DFT results

Calculations on monoclinic Ge2In2O7 with perturbation theory (r²SCAN) yield an electronic contribution to the dielectric constant as entered in AMSET of 3.6.
With Boltzmann equation in r²SCAN+rVV10, we obtain for CaAs2P in P-1 (temperature: 300) a ⟨Γ/ω⟩ (phonon BTE, r2SCAN, 300 K) of 1.91 % and a proportion of κL due to wave-like phonon tunnelling at 300 K (Boltzmann equation, r2SCAN) of 3.77 %.
With r2SCAN meta-GGA, we obtain for O4Sc2Sr in Fd-3m, cubic a theoretical bandgap energy of 4.07 eV.
Calculations on La2FeAlO6 in R-3 with r²SCAN+U yield a volume per atom of 11.6 Å^3/atom.
Calculations on skutterudite As12Fe4La (wavelength: 5000, thickness: 10) with r2SCAN meta-GGA yield a minimum plasma energy over polarizations of 1.18 eV, an intermediate-to-maximum principal plasma frequency ratio of 1, a power reflection coefficient at 5000 nm of 57 %, a plasmonic FOM (−Re ε/Im ε) at 5000 nm of 0.00, a CIELAB lightness of 77 and an a* (redness/greenness) of 1.
With r2SCAN meta-GGA, we obtain for BiO6RuZr in P312, trigonal a κ-weighted median phonon MFP (r2SCAN, BTE, 300 K) of 5.2 nm and a r2SCAN BTE 4ph share of heat-carrying phonon scattering at T = 300 K of 17.8 %.
With Boltzmann equation in the hybrid HSE06, we obtain for titanite-type AlCaFO4Si a fractional contribution of the wave-like channel to κph at T = 300 K (BTE, HSE06 force constants) of 9.29 %, a ratio of largest to smallest principal lattice thermal conductivity at 300 K from the phonon Boltzmann equation at the HSE06 level of 1.66, a min. principal κL (300 K, BTE, HSE06) of 5.43 W/m-K, a mean ratio of phonon linewidth to phonon frequency at 300 K from the Boltzmann equation with HSE06 force constants of 1.89 %, a direction-averaged lattice thermal conductivity κ_lat at 300 K from the HSE06 phonon BTE of 7.10 W/m-K and an average lattice thermal conductivity at 300 K for a grain size of 20 nm (HSE06) of 3.94 W/m-K.
Calculations on Ag2BGaO4 in I-4, tetragonal with phonons at Γ and the response to a field (r²SCAN) yield a static permittivity entered in the AMSET transport calculation of 11.1 and a ħω_po of 48 meV.
Calculations on Ta4SeS in P4mm with r²SCAN+rVV10 yield a net magnetization of 0.00 Bohr magnetons per atom.
With r2SCAN meta-GGA, we obtain for La2SnSe in I41/amd (remark: without scattering by electrons; metallic, and in good metals electrons carry most of the heat; the lattice part leaves out scattering by electrons, so may be too high) a lattice contribution to the thermal conductivity along a at 300 K (Boltzmann transport, r2SCAN functional) of 10.78 W/m-K, a b-axis lattice thermal conductivity at 300 K from the Boltzmann transport equation with r2SCAN of 10.78 W/m-K, a lattice thermal conductivity along [001] at 300 K obtained by solving the BTE with r2SCAN force constants of 8.37 W/m-K, a mean κ_lat at 300 K with no phonon–isotope scattering (r2SCAN phonon BTE) of 10.20 W/m-K and a largest eigenvalue of κ_lat (r2SCAN, phonon BTE, T = 300 K) of 10.78 W/m-K.
Calculations on SrC4H4O6·H2O in P2_1, monoclinic with r²SCAN+rVV10 yield a volume per atom of 9.8 Å^3/atom. Experimentally, SrC4H4O6·H2O (P21) has a volume of 10.15 Å³/atom (298 K, diffraction).
With HSE06 with spin-orbit coupling where it matters, at 300 K, we obtain for ordered In0.75Ga0.25N in Cm, monoclinic a HSE06 hole DOS mass of 1.30 m₀.
With optB86b-vdW, we obtain for RhIr2Te6 in C2/m a theoretical density of 9.56 g/cm³, a signed distance to the hull of all other phases (positive above) of -1 meV atom⁻¹ and a N(EF) of 0.21 per eV per atom.
Calculations on the (10-1) ordered Mg0.25Zn0.75O surface in Cm, monoclinic with r²SCAN+rVV10 yield a surface formation energy of 1.39 J/m^2.
With Boltzmann equation in r²SCAN, we obtain for MAX-phase CGaTi2 (temperature: 300) (remark: without scattering by electrons; metallic, and in good metals electrons carry most of the heat; the lattice part leaves out scattering by electrons, so may be too high) an average κL at 300 K (BTE, r2SCAN) of 15.98 W/m-K, a lowest directional κL at 300 K (r2SCAN, phonon BTE) of 13.02 W/m-K and a lattice thermal conductivity anisotropy ratio κ_max/κ_min at 300 K (BTE, r2SCAN) of 1.34.
Calculations on Ga3Zr5 in P6_3/mcm, hexagonal with r2SCAN meta-GGA (remark: the magnetic order is undecided) yield a maximum local magnetic moment of 0.24 Bohr magnetons, a magnetization of 0.09 T, a spin polarization ratio at the Fermi energy (absolute value) of 13 % and a magnetic energy difference ΔE = E_other − EFM (lowest-energy other order) of 6 meV per magnetic atom.
Calculations on CaUPt2Ge2 in Pmn21 with r2SCAN meta-GGA yield a volume per atom of 19.7 Å^3/atom.
With r²SCAN+U, we obtain for BaMn2O9P2 in C2, monoclinic a theoretical density of 4.03 g/cm³ and a signed distance to the hull of all other phases (positive above) of 31 meV atom⁻¹.
Calculations on defect chalcopyrite Ga2S4Zn in I-4, tetragonal with a calculation of effective masses (r²SCAN on HSE06's structure, without spin-orbit coupling) yield an energy separation to the next band at the valence band maximum of 0.01 eV.
Calculations on spinel MgO4Rh2 with Boltzmann equation in r²SCAN yield a proportion of κL due to wave-like phonon tunnelling at 300 K (Boltzmann equation, r2SCAN) of 0.70 %, a lattice thermal conductivity anisotropy ratio κ_max/κ_min at 300 K (BTE, r2SCAN) of 1.00, a lowest directional κL at 300 K (r2SCAN, phonon BTE) of 55.92 W/m-K, a ⟨Γ/ω⟩ (phonon BTE, r2SCAN, 300 K) of 0.46 % and an average κL (r2SCAN, 300 K) of 55.9 W/m-K.
Calculations on AgCdGaTe3 in I-42d, tetragonal with r²SCAN+rVV10 yield a shear modulus G of 16 GPa and a Young's modulus E of 42 GPa.
Calculations on TiGeO4 in Cmmm with Boltzmann equation in r²SCAN yield a proportion of κL due to wave-like phonon tunnelling at 300 K (Boltzmann equation, r2SCAN) of 2.54 %, a lattice thermal conductivity anisotropy ratio κ_max/κ_min at 300 K (BTE, r2SCAN) of 2.14, a lowest directional κL at 300 K (r2SCAN, phonon BTE) of 12.87 W/m-K, a mode-averaged phonon linewidth normalized by frequency at 300 K with the r2SCAN meta-GGA of 2.3 % and an average κL (r2SCAN, 300 K) of 19.0 W/m-K.
Calculations on CaInON in Pca21 with HSE06 hybrid DFT yield a theoretical bandgap energy of 2.02 eV.
With r²SCAN+rVV10, we obtain for BaO3Sn2 in Cmcm, orthorhombic a theoretical smallest valence-to-conduction band separation at the same k-point of 2.12 eV.